Calculated properties

We ran DFT-LDA on the (110) facet of Mo (6.6 Å film) and found that its WF is 4.99 eV. Measurements on it find a work function of 4.95 eV ((110) face).

When the (110) facet of half-Heusler YAuSn [F-43m, no. 216] (9.4 Å film) is calculated with DFT (PBE), the WF is 3.82 eV.

We ran DFT-LDA on the (0001) facet of rhombohedral Sb (14.7 Å film) and found that its WF is 4.36 eV. In the lab, Sb (R-3m) shows a work function of 4.7 eV.

When the (010) facet of monoclinic PtNiGeSi [P2_1/m, no. 11] (7.1 Å film) is calculated with DFT-LDA, the WF is 5.01 eV.

When the (100) surface of Cr2PAs [Pmn21] (6.2 Å film) is calculated with DFT (PBEsol) (remark: doubtful), the WF is 4.53 eV.

When a substitutional iodine impurity at the selenium site (site 1 of 3) in a sheet of As2Se3 (8.33% I) is calculated with DFT-LDA (remark: doubtful), the WF is 4.48 eV.

We ran r2SCAN meta-GGA on the (010) facet of orthorhombic PtNiSi2 [Pmn2_1, no. 31] (10.8 Å film) and found that its WF is 4.95 eV.

When a two-dimensional crystal of 1T-TaS2 [P-3m1, no. 164] (3 layers) is calculated with PBE+D3(BJ), the WF is 5.09 eV. In the lab, TaS2 (P-3m1) shows a work function of 5.2 eV.

When the (110) facet of cubic LiPdGa2 [Fm-3m, no. 225] (8.8 Å film) is calculated with optB88-vdW, the WF is 3.86 eV.

We ran DFT (PBE) on the (111) facet of L12 NiAu3 (6.8 Å film) and found that its WF is 5.31 eV.

We ran DFT-LDA on the (11-20) surface of PbSnSb2 [P-6m2] (7.7 Å film) and found that its WF is 4.55 eV.

When the (11-20) facet of hexagonal Ga2AuBi3 [P6/mmm, no. 191] (8.2 Å film) is calculated with PBE+D3(BJ), the WF is 3.98 eV.

When the (110) facet of cubic PdFe3 [Fm-3m, no. 225] (6.2 Å film) is calculated with DFT (PBE), the WF is 4.47 eV.

We ran DFT (PBE) on the (100) facet of orthorhombic TiNbO4 [Cmmm, no. 65] (6.7 Å film) and found that its WF is 4.65 eV.

We ran r2SCAN meta-GGA on the (110) facet of orthorhombic CoPd [Pmmm, no. 47] (4.2 Å film) and found that its WF is 4.99 eV.

We ran vdW-DF-cx on the (111) facet of L12 Pt3Fe (6.7 Å film) (remark: not the ground state) and found that its WF is 5.50 eV.

When the (001) facet of orthorhombic LaNiSi2 [Cmcm, no. 63] (4.1 Å film) is calculated with r²SCAN+rVV10, the WF is 3.75 eV.

We ran DFT (PBEsol) on the (100) facet of tetragonal In3P2As [I4/mmm, no. 139] (5.9 Å film) and found that its WF is 4.67 eV.

When a thin film exposing the (100) face of Zr3Si2 (about 11 Å thick, with Ga for the outermost Si) is calculated with DFT (PBE), the WF is 3.66 eV.

We ran r²SCAN+rVV10 on the (110) facet of cubic LiRh2As [Fm-3m, no. 225] (6.2 Å film) and found that its WF is 3.88 eV.

When the (10-10) facet of hexagonal TiReSi [P-62m, no. 189] (19.5 Å film) is calculated with r2SCAN meta-GGA, the WF is 4.55 eV.

When the (001) facet of ε-Ti2N (9.1 Å film) is calculated with DFT (PBEsol), the WF is 2.63 eV.

We ran DFT (PBE) on the (11-20) surface of ZnHfSb2 [R3m] (9.0 Å film) and found that its WF is 4.54 eV.

When the (11-20) facet of trigonal PtNiCuAl2 [P3m1, no. 156] (4.1 Å film) is calculated with DFT (PBEsol), the WF is 4.65 eV.